Calculated properties

Experimentally, Mn3O4 (I41/amd) has a volume of 11.21 Å³/atom (diffraction). Calculations on Mn3O4 (space group I41/amd) with DFT-PBEsol yield an average volume per atom of 11 A^3/atom. Calculations on cubic USi3 (space group Pm-3m) with LAK (remark: in its own antiferromagnetic order) yield a net spin moment of 0.0 μB/atom. With LAK, we obtain for empressite (AgTe) (remark: it relaxed far from the starting structure) an E_f of -0.1 eV/atom. Experiment gives TlCuSe2 (I-42d) a = 5.832, c = 11.63 Å (chalcopyrite). Calculations on tetragonal TlCuSe2 (space group I-42d) with HSE06+D3 yield a cell parameter a of 5.786 Å and a unit-cell parameter c of 11.718 Å. In the lab, ZrZn2 (Fd-3m) shows a saturation moment per atom of 0.04 μB (magnetization measurement). Calculations on C15 ZrZn2 with PBE0 yield a net spin moment of 0.3 μB/atom. With revPBE+D3, we obtain for cubic Fe2VSn (space group Fm-3m) (remark: in its own antiferromagnetic order) a net spin moment of 0.0 μB/atom. In experiments on OsSb2 (Pnnm), a = 5.941, b = 6.687, c = 3.211 Å (diffraction, on the paper's own axes). With vdW-DF2, we obtain for marcasite-type OsSb2 a cell parameter a of 6.159 Å, a lattice parameter b of 6.982 Å and a unit-cell parameter c of 3.412 Å. In the lab, ZrO2 (P42/nmc) shows a = 5.11 Å (tetragonal, face-centred fluorite-type cell). Calculations on ZrO2 (space group P42/nmc) with DFT-PBEsol yield a cell parameter a of 3.584 Å and a unit-cell parameter c of 5.179 Å.